- potassium trisulfide in Cmc21, orthorhombic, +0.8% uniaxial deformation along [100]: SevenNet-0+D3(BJ) (machine-learned potential) average volume per atom 25.9 Å3/atom [measured: unstrained K2S3 (Cmc21): volume = 27.08 Å³/atom (diffraction)]
- NaTaO2 in P63/mmc, hexagonal: HSE06 average volume per atom 10.8 Å3/atom
- pyrochlore indium disilicate, external pressure of 5 GPa: PET-OMat-S (machine-learned potential) average volume per atom 9.7 Å3/atom [measured: In2Si2O7 (C2/m) at ambient pressure: volume = 11.89 Å³/atom (300 K, diffraction)]
- CaMoSe4 in I41/a: HSE06 average volume per atom 28.0 Å3/atom
- Mg2ZnSe2Te in I-4m2, tetragonal: PET-MAD-S 1.6 (machine-learned potential) average volume per atom 27.3 Å3/atom
- C14H12N2O4 in P-1, triclinic: rVV10 average volume per atom 9.2 Å3/atom [measured: volume = 9.58 Å³/atom (150 K, diffraction)]
- Nb3Pt2 in P63/mmc: r²SCAN average volume per atom 19.3 Å3/atom
- Ti2MoGe6 in C222, orthorhombic, biaxial ε∥ = -0.5%, (001) plane: LDA average volume per atom 14.7 Å3/atom
- AlBiO3 in C2/m, monoclinic, biaxial ε∥ = +1%, (001) plane: PBEsol average volume per atom 12.2 Å3/atom
- Al2Ga2S5Se in C2, -0.75% biaxial strain in the (001) plane: SevenNet-l3i5 (machine-learned potential) average volume per atom 18.5 Å3/atom
- Ru6Al in R-3, rhombohedral: PBEsol average volume per atom 13.9 Å3/atom
- CdHgZn2S4 in Fmm2, orthorhombic: PBEsol average volume per atom 22.0 Å3/atom